Calculated properties

AlBN2 (P-6m2) by PBE+D3(BJ) => average volume per atom 12 Å^3/atom
cubic BSb by r²SCAN => bulk modulus B 105 GPa
AgLuS2 (R-3m), on the lattice of KLuS2 by GGA-PBEsol => effective mass of electrons 0.18 m0
ordered Hg3P0.5As1.5 (R-3m) by GGA-PBE => DOS at E_F 0.429 states/eV per atom
SbNiO2F2 (C2/c) by r²SCAN => calculated E_CBM − E_VBM over the mesh k-points only (may exceed the true E_g, taken as 0 if below 0.1 eV) 0.34 eV
wurtzite LaN by MACE-MPA-0 (machine-learned potential) (remark: doubtful: it relaxed to a cell whose proportions differ from the given one's by over 8%) => frequency of the lowest Γ-point optical mode (negative values denote imaginary frequencies) 99.86 1/cm
hexagonal TiB2 by GGA-PBE => average DOS within approximately ±0.2 eV of the Fermi level 0.130 states/eV per atom, Hill-averaged shear modulus G_H 258.0 GPa, E_Hill 577.7 GPa, single-crystal elastic constant C11 652.0 GPa, single-crystal elastic constant C12 68.43 GPa, single-crystal elastic constant C13 101.4 GPa [measured: shear modulus 263 GPa, Young's modulus 550 GPa (ceramic, sintered), C11 690 GPa (single crystal), C12 48 GPa (single crystal, dynamic resonance), C13 95.25 GPa (single crystal, 300 K)]
TiMoSe4 (Pmma), external pressure of 1 GPa by r²SCAN+rVV10 => average DOS within approximately ±0.4 eV of the Fermi level 0.522 states/eV per atom
rhombohedral WS2 by GFN1-xTB (tight binding) (remark: doubtful) => effective mass of electrons 0.88 m0
Mg2GeSiO6 (R3), (0001)-plane biaxial strain: -3.6%, cell clamped out of plane by LDA => calculated minimum direct band gap 5.536 eV
ordered Cd0.5Hg0.5Te (P-4m2), (100)-plane biaxial strain: +2%, cell clamped out of plane by GGA-PBEsol => frequency of the lowest Γ-point optical mode (negative values denote imaginary frequencies) 26.59 1/cm
InAl2P2As (P3m1), [1-100], [11-20] shear strain component = +3.38% by HSEsol => calculated minimum direct band gap 1.510 eV
Ni3Au2Cd3 (Pmmm) by GGA-PBE => lattice parameter along the a axis 3.902 Å, unit-cell parameter b 4.043 Å, c-axis length 8.130 Å, mass density 11.75 g/cc, mean nearest-neighbour distance 2.751 Å, distance from nickel to the closest atom in its first coordination shell 2.722 Å
ordered Zr0.2Ti0.8N (C2/m), ε_[010] = -1%, uniaxial by GGA-PBEsol => average DOS within approximately ±0.2 eV of the Fermi level 0.399 states/eV per atom, strain energy per atom 1.337 meV per atom, tension-positive uniaxial stress -4.389 GPa
Ta2O5 (Cmmm), ε_[010] = -1%, uniaxial by LDA => calculated minimum direct band gap 2.621 eV [measured: unstrained Ta2O5 (Amm2): band gap 4.0 eV (powder, diffuse reflectance)]
InBSb2 (P-4m2), +2% biaxial strain in the (001) plane, other dimensions held by GGA-PBEsol => calculated band-gap energy 0.0 eV
WP (P-6m2) by r²SCAN => average DOS within approximately ±0.2 eV of the Fermi level 0.363 states/eV per atom, Fermi velocity averaged over the Fermi surface 7.037 10⁵ m/s, Hill-averaged shear modulus G_H 156.9 GPa, E_Hill 390.3 GPa, single-crystal elastic constant C11 400.8 GPa, single-crystal elastic constant C12 136.7 GPa
Pb4C3Ge (P-4m2) by PET-OMat-S (machine-learned potential) => single-crystal elastic constant C44 36.33 GPa, polycrystalline Poisson's ratio ν (Hill average) 0.295, v_L (polycrystal) 3.455 km s⁻¹, polycrystalline transverse sound velocity 1.862 km s⁻¹, Debye temperature from elastic constants 219.4 K
awaruite (Ni3Fe) by LAK => magnetization M 1.4 μ_B/atom [measured: saturation moment per atom 1.183 μB (magnetic induction)]
Cd4Pb2SeS5 (P3m1) by GGA-PBE (remark: doubtful) => effective mass of electrons 0.82 m0
Cd2SnMgO4 (Pmm2), +0.8% biaxial strain in the (001) plane by PBE0@PBE => calculated minimum direct band gap 3.253 eV
Rb2FeP2O7 (P-42_1m) by r²SCAN => magnetization M 0.0 μ_B/atom
Si2CGe (P-6m2) by LDA => average volume per atom 20 Å^3/atom
Zn3InGaO6 (R3m), ε_[0001] = -1.5%, uniaxial by GGA-PBE => lattice parameter along the a axis 3.355 Å, c-axis length 41.42 Å, mass density 5.881 g/cc, mean nearest-neighbour distance 1.993 Å, distance from oxygen to the closest atom in its first coordination shell 1.937 Å, maximum first-shell bond length around oxygen 2.218 Å
κ-Al2O3, biaxially strained by +1.2% in the (010) plane by GGA-PBE => effective mass of electrons 0.36 m0
W3Nb (P2/m) by GGA-PBEsol => average DOS within approximately ±0.2 eV of the Fermi level 0.377 states/eV per atom, Fermi velocity averaged over the Fermi surface 7.771 10⁵ m/s
Mg3GaAlO6 (R3m), uniaxially strained by +1.5% along [0001], zero transverse strain by r²SCAN => calculated minimum direct band gap 3.748 eV
Hf2ZrTi2N5 (I4/mmm), biaxially strained by +1.5% in the (001) plane by GGA-PBEsol => lattice parameter along the a axis 3.168 Å, c-axis length 21.92 Å, mass density 9.266 g/cc, mean nearest-neighbour distance 2.157 Å, distance from nitrogen to the closest atom in its first coordination shell 2.125 Å, maximum first-shell bond length around nitrogen 2.289 Å
Cd4Ca4As3PCl4 (P-6m2), biaxially strained by -0.5% in the (0001) plane by GGA-PBE => strain component in the direction normal to (0001) 0.125 %
ordered HfSe0.5Te1.5 (P3m1) by LDA => average DOS within approximately ±0.2 eV of the Fermi level 0.265 states/eV per atom
Cd4HgS5 (Imm2), +3% biaxial strain in the (001) plane by GGA-PBEsol (remark: without LO-TO splitting) => highest-frequency Γ mode without LO–TO splitting 285 1/cm
ScNb3Al12 (P4mm), same cell size and shape as ScHf3Al12 by GGA-PBE => mean nearest-neighbour distance 2.836 Å, mean distance d_avg of the 12 nearest atoms from the Nb site 2.896 Å